Calculated properties

When LiH (space group Fm-3m) is calculated with GGA-PBEsol, the unit-cell parameter a is 3.974 Å, the density is 0.841 g/cm3, the ⟨d_NN⟩ is 1.987 Å and the mean Li–neighbor distance (6 nearest neighbors) is 1.987 Å. As measured, it has a = 4.083 Å (fcc) and a density of 0.78 g/cm³ (cubic, 298 K).

We ran GGA-PBE on Al12As9P2Sb (space group No. 6) and found that its unit-cell parameter a is 7.014 Å, its lattice constant b is 8.112 Å and its c is 9.922 Å.

We ran GGA-PBEsol on chromium replacing iron (site 2 of 3) in Co10Fe3Ni (space group No. 156) (11.1% Cr) (remark: doubtful) and found that its unit-cell parameter a is 2.457 Å, its c is 28.06 Å, its average distance from the dopant site to its 12 nearest neighbors is 2.448 Å and its atomic volume change ΔΩ/Ω_0 is -0.286 %.

We ran GGA-PBEsol on Br2CuLi (space group No. 31) and found that its unit-cell parameter a is 4.019 Å and its c is 6.567 Å.

When AsB2Sb (space group No. 160) is calculated with r2SCAN meta-GGA, the unit-cell parameter a is 3.560 Å and the c is 34.87 Å.

When SnSi2Ge3 (space group I-4m2) is calculated with GGA-PBEsol, the unit-cell parameter a is 4.053 Å, the c is 17.22 Å, the density is 4.611 g/cm3, the ⟨d_NN⟩ is 2.456 Å and the d_min (non-H atoms only) is 2.427 Å.

We ran PBE+D3(BJ) on Bi2SSeTe (space group R3m) and found that its unit-cell parameter a is 4.191 Å, its c is 28.55 Å, its density is 7.530 g/cm3, its ⟨d_NN⟩ is 2.896 Å and its avg. interlayer spacing is 9.518 Å.

When molybdenum replacing vanadium in orthorhombic chromium(III) vanadate (16.7% Mo) is calculated with GGA-PBE, the unit-cell parameter a is 5.619 Å, the lattice constant b is 8.397 Å, the c is 6.121 Å, the average distance from the dopant site to its 4 nearest neighbors is 1.798 Å and the atomic volume change ΔΩ/Ω_0 is 1.404 %.

We ran r2SCAN meta-GGA on oxygen replacing nitrogen (site 7 of 8) in ordered Ge0.5Si2.5N4 (space group No. 6) (1 in 16) and found that its unit-cell parameter a is 7.679 Å, its lattice constant b is 2.948 Å, its c is 7.715 Å, its average distance from the dopant site to its 3 nearest neighbors is 1.831 Å and its atomic volume change ΔΩ/Ω_0 is 1.165 %.

We ran GGA-PBE on NbO4Ti (space group No. 65) and found that its unit-cell parameter a is 6.685 Å, its lattice constant b is 6.826 Å, its c is 2.985 Å, its density is 4.992 g/cm3, its ⟨d_NN⟩ is 2.004 Å and its shortest interatomic contact is 1.988 Å.

We ran GGA-PBEsol on phosphorus replacing sulfur in SSb2SeTe (space group No. 2) (1 in 6) and found that its unit-cell parameter a is 4.024 Å, its lattice constant b is 6.985 Å, its c is 10.12 Å, its average distance from the dopant site to its 3 nearest neighbors is 2.627 Å and its atomic volume change ΔΩ/Ω_0 is -1.955 %.

When antifluorite dilithium selenide (space group No. 225) is calculated with GGA-PBEsol, the unit-cell parameter a is 5.978 Å, the density is 2.888 g/cm3, the ⟨d_NN⟩ is 2.588 Å and the shortest interatomic contact is 2.588 Å. Measurements on it find a = 6.01 Å (cF12) and a density of 2.83 g/cm³ (fluorite, X-ray).

When Ga3O6Sc (space group No. 164) is calculated with GGA-PBE, the unit-cell parameter a is 3.256 Å and the c is 12.02 Å.

We ran GGA-PBEsol on ScTaGe2Te2 (space group P4mm) and found that its unit-cell parameter a is 3.811 Å and its c is 8.348 Å.

We ran rev-vdW-DF2 on As substituting for S (next to 3 Mo) in WMoS2Te2 (space group P3m1) (1 in 8) and found that its unit-cell parameter a is 3.365 Å, its c is 13.19 Å, its average distance from the dopant site to its 3 nearest neighbors is 2.541 Å and its atomic volume change ΔΩ/Ω_0 is 0.226 %.

We ran GGA-PBE on potassium lutetium sulfide (space group No. 166) and found that its unit-cell parameter a is 3.976 Å and its c is 22.07 Å. In the lab, it shows a = 3.949 Å (X-ray diffraction).

We ran GGA-PBE on CaCuO2 (space group P4/mmm) and found that its unit-cell parameter a is 3.877 Å and its c is 3.201 Å. When it is measured, a = 3.85, c = 3.16 Å (tetragonal).

When platinum replacing nickel in NbNiSi (space group No. 216) (1 in 8) is calculated with GGA-PBEsol, the unit-cell parameter a is 5.656 Å, the average distance from the dopant site to its 8 nearest neighbors is 2.579 Å and the atomic volume change ΔΩ/Ω_0 is 2.232 %.

We ran DFT-LDA on β-trigermanium tetranitride and found that its unit-cell parameter a is 8.029 Å and its c is 3.073 Å. In experiments on it, a = 8.028, c = 3.077 Å (β).

When MoS2Se2V (space group No. 156) is calculated with PBE+D3(BJ), the unit-cell parameter a is 3.212 Å and the c is 12.21 Å.

When ordered MoS1.25Se0.75 (space group No. 156) is calculated with PBE+D3(BJ), the unit-cell parameter a is 3.195 Å and the c is 24.64 Å.

We ran GGA-PBEsol on iron replacing aluminum in ordered In0.5Al0.5P0.5As0.5 (space group No. 156) (1 in 9) and found that its unit-cell parameter a is 4.048 Å, its c is 6.726 Å, its average distance from the dopant site to its 4 nearest neighbors is 2.363 Å and its atomic volume change ΔΩ/Ω_0 is -0.801 %.

We ran GGA-PBEsol on WTi3C4 (space group R-3m) and found that its unit-cell parameter a is 3.040 Å, its c is 29.92 Å, its density is 7.812 g/cm3, its ⟨d_NN⟩ is 2.148 Å and its shortest interatomic contact is 2.140 Å.

When lanthanum yttriate (space group No. 155) is calculated with r2SCAN meta-GGA, the unit-cell parameter a is 6.031 Å, the c is 15.27 Å, the density is 5.714 g/cm3, the ⟨d_NN⟩ is 2.309 Å and the shortest interatomic contact is 2.275 Å.

We ran GGA-PBE on a (0001)-cut slab of indium metal (about 14 Å thick) and found that its unit-cell parameter a is 3.353 Å, its ⟨d_NN⟩ is 3.353 Å and its z_max − z_min of the atomic positions is 11.25 Å.

We ran GGA-PBEsol on Cu2FN (space group No. 115) and found that its unit-cell parameter a is 2.875 Å and its c is 5.543 Å.

When Nb substituting for Zr in Sr2ZrTiO6 (space group I4/m) (1 in 4) is calculated with GGA-PBEsol, the unit-cell parameter a is 5.607 Å, the c is 8.058 Å, the average distance from the dopant site to its 6 nearest neighbors is 1.999 Å and the atomic volume change ΔΩ/Ω_0 is -0.721 %.

We ran PBE+D3(BJ) on TaWSe4 (space group P-6m2) and found that its unit-cell parameter a is 3.364 Å and its c is 12.54 Å.

When ordered Ba0.75Sr0.25Si2 (space group No. 155) is calculated with GGA-PBEsol, the unit-cell parameter a is 9.347 Å and the c is 11.53 Å.

We ran PBE+D3(BJ) on Hf2Se6Zr (space group No. 12) and found that its unit-cell parameter a is 13.73 Å, its lattice constant b is 3.727 Å, its c is 8.850 Å, its density is 7.012 g/cm3, its ⟨d_NN⟩ is 2.670 Å and its ∠(a, c) of the conventional cell is 105.3 °.

When 2H-tungsten(IV) sulfide (space group No. 194) (under +2.4% of biaxial strain in the (0001) plane) is calculated with PBE+D3(BJ), the unit-cell parameter a is 3.229 Å and the c is 12.03 Å. In experiments on unstrained WS2 (P63/mmc), a = 3.158, c = 12.34 Å (single crystal, X-ray diffraction).

When α-quartz germanium(IV) oxide (space group No. 154) is calculated with DFT-LDA, the unit-cell parameter a is 4.889 Å, the c is 5.627 Å, the density is 4.475 g/cm3, the ⟨d_NN⟩ is 1.741 Å and the shortest interatomic contact is 1.741 Å. In the lab, GeO2 (P3221) shows a = 4.987, c = 5.652 Å (alpha-quartz type, 300 K, diffraction) and a density of 4.228 g/cm³ (hexagonal, α-quartz type).